| compound | space group | system | method | V/N [Å³ per atom] | observed |
|---|---|---|---|---|---|
| Zn6SnO8 | Fm-3m | - | optPBE-vdW | 11 | - |
| WC-type MoN | P-6m2 | - | DFT-LDA | 10 | MoN (P63mc): volume = 10.01 Å³/atom (diffraction) |
| BaRh2Sn | R-3m | -0.75% uniaxial strain along [0001] | r2SCAN meta-GGA | 25 | - |
| Cu3Au-type PtCu3 | - | at 3 GPa | r2SCAN meta-GGA | 12 | - |
| BaCuSi | P63/mmc | - | AM05 | 24 | - |
| KCuC2 | P4/mmm | - | GGA-PBEsol | 22 | KCuC2 (P42/mmc): volume = 22.92 Å³/atom (diffraction) |
| CuIrGeS4 | Imma | - | GGA-PBEsol | 17 | - |
| LiHgBiF6 | P3 | - | r2SCAN meta-GGA | 12 | - |
| Ba4SeSH4 | Cmmm | - | optB88-vdW | 24 | - |
| PbCd2Te3 | Imm2 | - | r2SCAN meta-GGA | 39 | - |
| SrBi2O6 | P-31m | +1.5% biaxial strain in the (10-10) plane | HSE06 hybrid DFT | 16 | unstrained SrBi2O6 (P-31m): volume = 15.77 Å³/atom (diffraction) |
| Al2NP | Pmn21 | at 6 GPa | r2SCAN meta-GGA | 14 | - |
| ordered Sn0.8Ge0.2Se0.2Te0.8 | R3m | - | SevenNet-0 (machine-learned potential) | 31 | - |
| KPtO6I | P312 | +0.75% biaxial strain in the (11-20) plane | DFT-LDA | 15 | - |
| CaCuAl | P4/nmm | - | HSE06 hybrid DFT | 21 | - |
| Pt3CuAl2 | P3m1 | +3.6% biaxial strain in the (0001) plane | PET-MAD-S 1.6 (machine-learned potential) | 15 | - |
| YScO3 | Imma | - | GGA-PBEsol | 12 | - |
| Ni2CuIn | P4/mmm | - | BLYP | 14 | - |
| CaCdSi | F-43m | - | r2SCAN meta-GGA | 25 | - |
| LaFeCo2 | R-3m | - | HSE06 hybrid DFT | 20 | - |
| Pt4Cu | I4/mmm | - | GGA-PBEsol | 14 | - |
| CuAu-ordered CuInS2 | P-4m2 | +1.5% biaxial strain in the (110) plane | LC-ωPBE | 21 | unstrained CuInS2 (I-42d): volume = 21.04 Å³/atom (diffraction) |
| RbCdBiF6 | P312 | - | mBEEF | 21 | - |
| Cr3MnSn2 | P4mm | - | HSE03 | 14 | - |